Computed values

1. AgBa₂La₂NaS₆ in Amm2: GGA-PBEsol hole effective mass m_h* harmonically averaged over directions 1.304 m_e, largest normal-mode wavenumber at the simulation cell's Brillouin-zone center 309.5 cm-1
2. TiNbRu4Rh2Al4 in C2/m: LDA density of electronic states g(E) within roughly 0.4 eV on either side of the Fermi level 0.312 states/eV per atom
3. Br₂HY in P6₃/mmc, +1.2% biaxial strain in the (0001) plane: B3PW91 calculated energy band gap 4.93 eV
4. ordered Hg₀.₄Zn₀.₆Se₀.₈Te₀.₂ in R3m: r²SCAN density 6.552 g/cc, mean nearest-neighbour distance 2.524 Å, a-axis lattice constant 4.185 Å, c-axis lattice parameter 52.17 Å, average nearest-neighbor distance at the 4-coordinate Hg site 2.708 Å
5. SrAuSb in P-6m2, -1.6% uniaxial strain along [11-20]: PBEsol+D3(BJ) density of electronic states g(E) within roughly 0.2 eV on either side of the Fermi level 0.213 states/eV per atom
6. Ti3MoCuNi in I4/mmm, -1% biaxial strain in the (110) plane: CHGNet 0.3.0 (machine-learned potential) E_strain 0.816 meV/atom, average in-plane normal stress (+ tensile, − compressive) -0.855 GPa
7. Hf₂S₆Sn in C2/m: r2SCAN+rVV10 E_f -1.42 eV per atom
8. ordered Ge₀.₇₅Si₀.₂₅ in P3m1, +1% biaxial strain in the (0001) plane: HSE calculated energy band gap 0.43 eV
9. CeFeGe3 in I4mm, -1% uniaxial strain along [001]: CHGNet 0.3.0 (machine-learned potential) lowest zone-center optical phonon frequency (negative if imaginary) 43.52 cm-1
10. fluorite-type H₂La: HSE density of electronic states g(E) within roughly 0.4 eV on either side of the Fermi level 0.245 states/eV per atom
11. MnPbO3 in R-3: HSE (remark: doubtful: it relaxed to a cell whose proportions differ from the given one's by over 8%) lowest zone-center optical phonon frequency (negative if imaginary) 84.28 cm-1
12. C₄NbTi₃ in Pmmm: GGA-PBEsol density of electronic states g(E) within roughly 0.2 eV on either side of the Fermi level 0.250 states/eV per atom, arithmetic mean of the Voigt and Reuss shear moduli 204.3 GPa, VRH Young's modulus 493.7 GPa, Hill-averaged Poisson ratio 0.208, longitudinal wave velocity of the polycrystalline aggregate 9.784 km/s, v_t (polycrystal) 5.939 km/s; vs lab value: Ti0.75Nb0.25C (alloy, Fm-3m): Young's modulus 497 GPa (nanoindentation)
13. AsTe₂ in C2/m: HISS+SOC calculated energy band gap 0.48 eV
14. ordered Ga₀.₂Al₀.₈Sb in I-4m2: PET-OMAD-S (machine-learned potential) V/N 29.0 A^3/atom
15. In3Al5P6As2 in R3m: GGA-PBEsol v_t (polycrystal) 3.200 km/s, elastic Debye temperature θ_D 374.3 K
16. AuNiSn in P4/nmm: MACE-MPA-0 (machine-learned potential) lowest zone-center optical phonon frequency (negative if imaginary) 50.96 cm-1
17. SrAsH in P21/m: PBEsol+SOC arithmetic mean of the Voigt and Reuss shear moduli 22.29 GPa, VRH Young's modulus 55.68 GPa, Hill-averaged Poisson ratio 0.249, longitudinal wave velocity of the polycrystalline aggregate 3.967 km/s, v_t (polycrystal) 2.293 km/s
18. ordered PbSe₀.₈Te₀.₂ in R3m: HSE calculated minimum vertical band gap 1.728 eV, hole effective mass m_h* harmonically averaged over directions 0.560 m_e
19. Al₂AsB₂NP₂ in C2: SCAN (remark: doubtful: it includes the strain energy of another functional's geometry) formation energy referenced to the C2 phases of B₂Al₂NP₃ and B₂Al₂NAs₃ -17.93 meV/atom
20. YZnSn2 in P4/nmm: r2SCAN+SOC calculated energy band gap 0.00 eV
21. AuBaO₂ in P6₃/mmc, +1.12% shear strain between [0001] and [11-20]: r²SCAN lowest zone-center optical phonon frequency (negative if imaginary) 25.06 cm-1
22. wurtzite CdO: r²SCAN E_f -1.18 eV per atom; vs lab value: CdO (Fm-3m): formation enthalpy -258 kJ/mol (298 K)
23. ordered Hg₀.₅Zn₀.₅Se₀.₅S₀.₅ in Cc: Stillinger-Weber (force field) lowest zone-center optical phonon frequency (negative if imaginary) 77.98 cm-1
24. ordered Cd₀.₅Zn₀.₅Te in R3m: r²SCAN lowest zone-center optical phonon frequency (negative if imaginary) 25.28 cm-1, κ_ph(300 K) perpendicular to the c axis 4.813 W/(m·K); vs lab value: Cd0.5Zn0.5Te (alloy, F-43m): thermal conductivity 2.473 W/(m K) (295 K, photopyroelectric diffusivity and effusivity)